{"formula": "CoSb3", "sg": "Im-3", "xc": "BLYP", "longitudinal speed of sound [km/s]": 4.40, "transverse speed of sound [km/s]": 2.68, "Debye temperature [K]": 300, "measured": "longitudinal speed of sound = 4.65 km/s (skutterudite, 298 K, 95% dense), transverse speed of sound = 2.8 km/s (skutterudite, 298 K, 95% dense), Debye temperature = 307 K (skutterudite, 298 K, from elastic constants, 99.5% dense)"}
{"formula": "tetragonal gamma-LiAlO2", "xc": "PBEsol", "longitudinal speed of sound [km/s]": 7.86, "transverse speed of sound [km/s]": 4.36, "Debye temperature [K]": 657, "measured": "LiAlO2 (phase not stated): Debye temperature = 676 K (calorimetric, low-temperature heat capacity)"}
{"formula": "rock-salt CaO", "sg": "Fm-3m, No. 225", "xc": "LDA", "longitudinal speed of sound [km/s]": 8.29, "transverse speed of sound [km/s]": 4.94, "Debye temperature [K]": 691, "measured": "longitudinal speed of sound = 8.118 km/s (rock salt, 298 K, Hill average of single-crystal constants, ultrasonic pulse), transverse speed of sound = 4.739 km/s (rock salt, 273 K, Hill average of single-crystal constants, ultrasonic pulse), Debye temperature = 648 K (from elastic constants at 80-270 K)"}
{"formula": "V2CAs", "sg": "P63/mmc", "xc": "r²SCAN+D4", "longitudinal speed of sound [km/s]": 7.69, "transverse speed of sound [km/s]": 4.45, "Debye temperature [K]": 644, "measured": "Debye temperature = 444 K (211 MAX phase, calorimetric)"}
{"formula": "LaTi2Al20", "sg": "Fd-3m", "xc": "PBE", "longitudinal speed of sound [km/s]": 7.18, "transverse speed of sound [km/s]": 4.35, "Debye temperature [K]": 551}
{"formula": "face-centered cubic Ni", "xc": "revPBE", "longitudinal speed of sound [km/s]": 5.92, "transverse speed of sound [km/s]": 3.23, "Debye temperature [K]": 476, "measured": "longitudinal speed of sound = 6040 m/s (298 K), transverse speed of sound = 3.15 km/s (298 K, isotropic average from elastic moduli), Debye temperature = 450 K (fcc)"}
{"formula": "Co3Sn2S2", "sg": "R-3m", "xc": "AM05", "longitudinal speed of sound [km/s]": 5.27, "transverse speed of sound [km/s]": 2.99, "Debye temperature [K]": 401}
{"formula": "Cr3Ir", "sg": "Pm-3n", "xc": "AM05", "longitudinal speed of sound [km/s]": 6.25, "transverse speed of sound [km/s]": 3.19, "Debye temperature [K]": 463, "measured": "Debye temperature = 449 K (A15)"}
{"formula": "alpha-Zr", "xc": "r²SCAN+D4", "longitudinal speed of sound [km/s]": 4.83, "transverse speed of sound [km/s]": 2.52, "Debye temperature [K]": 293, "measured": "longitudinal speed of sound = 4.695 km/s (polycrystal, 298 K, ultrasonic), transverse speed of sound = 2.3 km/s, Debye temperature = 291 K (α (hcp))"}
{"formula": "NaAlGe", "sg": "P4/nmm, No. 129", "xc": "LAK", "longitudinal speed of sound [km/s]": 4.92, "transverse speed of sound [km/s]": 2.88, "Debye temperature [K]": 340}
{"formula": "3C-SiC", "xc": "r²SCAN+D4", "longitudinal speed of sound [km/s]": 12.4, "transverse speed of sound [km/s]": 7.94, "Debye temperature [K]": 1184, "measured": "longitudinal speed of sound = 11.2 km/s (cubic), Debye temperature = 1200 K (3C, 300 K); SiC (phase not stated): transverse speed of sound = 7.8 km/s (ceramic, armour-grade tile, density 3.154 g/cm3, ultrasonic)"}
{"formula": "PdPb2", "sg": "I4/mcm", "xc": "vdW-DF3-opt2", "longitudinal speed of sound [km/s]": 2.84, "transverse speed of sound [km/s]": 1.25, "Debye temperature [K]": 146, "measured": "Debye temperature = 152 K (calorimetric, low-temperature specific heat)"}
{"formula": "double perovskite Ba2NiWO6", "xc": "rVV10", "longitudinal speed of sound [km/s]": 5.55, "transverse speed of sound [km/s]": 3.01, "Debye temperature [K]": 417}
{"formula": "Co2Al5", "sg": "P63/mmc, No. 194", "xc": "PBEsol", "longitudinal speed of sound [km/s]": 7.59, "transverse speed of sound [km/s]": 4.50, "Debye temperature [K]": 622, "measured": "Debye temperature = 601 K (single crystal, calorimetric, relaxation calorimetry)"}
{"formula": "Nd2Zr2O7", "sg": "Fd-3m", "xc": "rVV10", "longitudinal speed of sound [km/s]": 6.75, "transverse speed of sound [km/s]": 3.77, "Debye temperature [K]": 515, "measured": "Debye temperature = 514 K (pyrochlore, powder, calorimetric, heat capacity)"}
{"formula": "bromellite (BeO)", "xc": "SCAN", "longitudinal speed of sound [km/s]": 12.2, "transverse speed of sound [km/s]": 7.42, "Debye temperature [K]": 1284, "measured": "longitudinal speed of sound = 12.16 km/s (298 K), transverse speed of sound = 7.411 km/s (wurtzite, 298 K, Hill average of single-crystal elastic constants, ultrasonic pulse), Debye temperature = 1173 K (approximate)"}
{"formula": "D019 Mg0.75Cd0.25", "xc": "revTPSS", "longitudinal speed of sound [km/s]": 4.57, "transverse speed of sound [km/s]": 2.55, "Debye temperature [K]": 304, "measured": "Debye temperature = 290 K (measured at about half the Debye temperature)"}
{"formula": "erbium aluminum garnet (Er3Al5O12)", "xc": "r2SCAN", "longitudinal speed of sound [km/s]": 7.35, "transverse speed of sound [km/s]": 4.25, "Debye temperature [K]": 639, "measured": "Debye temperature = 630 K"}
{"formula": "type-I clathrate Ba4Cu3Ge20", "xc": "r2SCAN", "longitudinal speed of sound [km/s]": 4.27, "transverse speed of sound [km/s]": 2.35, "Debye temperature [K]": 275, "measured": "Debye temperature = 258 K (clathrate, single crystal, single-crystal X-ray diffraction)"}
{"formula": "stibnite Sb2S3", "sg": "Pnma, No. 62", "xc": "rVV10", "longitudinal speed of sound [km/s]": 3.37, "transverse speed of sound [km/s]": 1.80, "Debye temperature [K]": 196, "measured": "Debye temperature = 310 K (orthorhombic)"}
{"formula": "TmNi2B2C", "sg": "I4/mmm, No. 139", "xc": "revPBE", "longitudinal speed of sound [km/s]": 5.84, "transverse speed of sound [km/s]": 3.00, "Debye temperature [K]": 446, "measured": "TmNi2B2C (phase not stated): Debye temperature = 320 K (1.5 to 400 K, calorimetric, specific heat)"}
{"formula": "YIG (Y3Fe5O12)", "xc": "r2SCAN", "longitudinal speed of sound [km/s]": 7.14, "transverse speed of sound [km/s]": 3.80, "Debye temperature [K]": 556, "measured": "longitudinal speed of sound = 7.193 km/s (garnet, cubic, 293 K, Hill average of single-crystal constants, ultrasonic pulse), transverse speed of sound = 3.886 km/s (garnet, cubic, 293 K, Hill average of single-crystal constants, ultrasonic pulse), Debye temperature = 510 K"}
{"formula": "rock-salt LiCl", "sg": "Fm-3m", "xc": "PBEsol", "longitudinal speed of sound [km/s]": 5.55, "transverse speed of sound [km/s]": 3.31, "Debye temperature [K]": 430, "measured": "longitudinal speed of sound = 5.273 km/s (rock salt, 295 K, Hill average of single-crystal constants, ultrasonic pulse), transverse speed of sound = 3.046 km/s (rock salt, 295 K, Hill average of single-crystal constants, ultrasonic pulse), Debye temperature = 429 K (NaCl structure, from elastic constants, near 0 K)"}
{"formula": "β-brass (CuZn)", "sg": "Pm-3m, No. 221", "xc": "r²SCAN+D4", "longitudinal speed of sound [km/s]": 4.77, "transverse speed of sound [km/s]": 2.20, "Debye temperature [K]": 288, "measured": "Debye temperature = 291 K (calorimetric, specific heat below 4.2 K)"}